Calculations on LaLu(BO3)2 [R-3, rhombohedral] with DFT (r2SCAN) yield a heat of formation of -3.31 eV per atom.
With r²SCAN+rVV10, we obtain for CsBaBr3 [Cmcm, orthorhombic] a magnetic moment per atom of 0.00 μB per atom.
Calculations on YPt2 [Fd-3m, cubic] with DFT (PBE) yield an average volume per atom of 19.0 Å3/atom. Experiment gives it a volume of 18.12 Å³/atom (diffraction).
Calculations on Ni6MnO7 [R-3m, rhombohedral] with r²SCAN+U yield an average volume per atom of 9.4 Å3/atom.